At the PBEsol level, CdGa3 (space group Cmmm) (remark: doubtful: it relaxed to a cell whose proportions differ from the given one's by over 8%) shows an average DOS within approximately ±0.2 eV of the Fermi level of 0.342 states/eV per atom and a ⟨vF⟩ of 12.12 10⁵ m/s.
At the SG4 level, Au2CdSiSe2Te2 (space group Fmm2, no. 42) shows an average volume per atom of 27 Å³ per atom.
At the PBEsol level, Sr2PbB3P3O15 (space group C2) (+2% uniaxial strain along [100]) shows an energy difference ΔE with respect to the unstrained lattice of 1.706 meV per atom and a uniaxial tensile stress (negative in compression) of 2.553 GPa.
According to PBEsol, ZnCdO4 (space group P2_1/c, no. 14) has an a-axis lattice constant of 5.083 Å, a length of lattice vector b of 5.092 Å, a unit-cell parameter c of 5.095 Å, a density ρ of 6.090 g/cc, an average nearest-neighbor distance of 1.721 Å and a β (conventional cell) of 91.03 °.
According to WC, V11Cu (space group Immm, no. 71) has a calculated band-gap energy of 0.0 eV.
According to r²SCAN, B8 barium oxide (-3% isotropic strain within the (10-10) plane) has an average volume per atom of 20 Å³ per atom.
According to PBEsol, Ta4As5 (space group I4/m) has an average DOS within approximately ±0.2 eV of the Fermi level of 0.513 states/eV per atom.
According to PBEsol, Na3VSe4 (space group Immm, no. 71) has an average electron effective mass of 1.56 m_0.
According to r²SCAN, Cu2FeAlO4 (space group P312, no. 149) has an average volume per atom of 11 Å³ per atom.
According to PBEsol, HfTiCoIn (space group P4mm, no. 99) has an average volume per atom of 17 Å³ per atom.
According to r²SCAN, TiTa2Nb4 (space group C2/m, no. 12) has an average volume per atom of 18 Å³ per atom.
At the HSE12s level, MoCo7 (space group P-6m2, no. 187) (remark: doubtful: the cell isn't fully relaxed) shows a net magnetization of 2.0 μB/atom.
At the MACE-MPA-0 (machine-learned potential) level, CuTlSe2 (space group P-4m2) shows a C44 of 12.02 GPa, a VRH Poisson's ratio of 0.380, an isotropic aggregate VP of 2.931 km/s, a vt (polycrystal) of 1.289 km/s and a ΘD (elastic) of 145.1 K.
According to r²SCAN, Fe4PdAl5 (space group P4/mmm, no. 123) has an average DOS within approximately ±0.2 eV of the Fermi level of 0.716 states/eV per atom, a near-EF spin polarization of -54.51 % and a largest local spin magnetic moment μ_spin of 1.791 μB.
At the PET-MAD-S 1.6 (machine-learned potential) level, TiNbV2N4 (space group P4/mmm, no. 123) (-1% isotropic strain within the (110) plane) shows an average volume per atom of 9 Å³ per atom.
According to PET-OMAD-S (machine-learned potential), LaAg5Te4 (space group C2/m, no. 12) has a formation energy per atom of -0.3 eV atom⁻¹.
According to r²SCAN, LaNiGa5 (space group P4/mmm) (remark: without LO-TO splitting) has a highest Γ-point phonon frequency of 219 cm-1.
At the CHGNet 0.3.0 (machine-learned potential) level, Ti3Si5Ge (space group C2, no. 5) (uniaxial strain ∥ [100]: -0.75%) shows an average volume per atom of 15 Å³ per atom.
According to r2SCAN+SOC, Y2GeC (space group P6_3/mmc, no. 194) has an average DOS within approximately ±0.2 eV of the Fermi level of 0.195 states/eV per atom.
According to r²SCAN, Sr2GeS3 (space group C2/c, no. 15) has a median ħω of optical transitions of 5.147 eV.
At the PET-OMat-S (machine-learned potential) level, HgMgSeTe (space group P-4m2, no. 115) shows an average volume per atom of 32 Å³ per atom.
In the lab, unstrained TaRu (P4/mmm) shows a volume of 15.37 Å³/atom (diffraction). According to PBEsol, TaRu (space group P4/mmm, no. 123) (-1% isotropic strain within the (100) plane) has an average volume per atom of 15 Å³ per atom.
At the PBEsol level, Mn3FePd2 (space group P4/mmm) shows a net magnetization of 1.9 μB/atom.
At the r²SCAN level, BaPbSn2O6 (space group P4/mmm, no. 123) shows an average volume per atom of 14 Å³ per atom.